Computed values

According to MACE-MPA-0 (machine-learned potential), Ni9Ga3C [P4/mmm] has a volume of 11.2 Å³/atom.
At the SevenNet-l3i5 (machine-learned potential) level, SnTiSr2O6 [Fm-3m] (-1% equibiaxial strain in (001)) shows a volume of 12.9 Å³/atom.
According to PBE+D3(BJ), HgGeN2 [P-6m2] has a volume of 16.2 Å³/atom.
At the PBE+D3(BJ) level, HgCdCl2Br2 [Pm] shows a volume of 27.7 Å³/atom.
According to GGA-PBE, KLuS2 [R-3m] has a volume of 25.0 Å³/atom. When it is measured, the volume is 24.61 Å³/atom (301 K, diffraction).
At the PET-OMAD-S (machine-learned potential) level, Ga4Al4P7As [P3m1] (+1% uniaxial strain along [0001]) shows a volume of 20.7 Å³/atom.
According to GGA-PBEsol, lanthanum yttrium oxide [P3m1] (-1.2% equibiaxial strain in (0001)) has a volume of 14.5 Å³/atom.
According to GGA-PBE, NaZnVO4 [Cmcm] has a volume of 12.4 Å³/atom.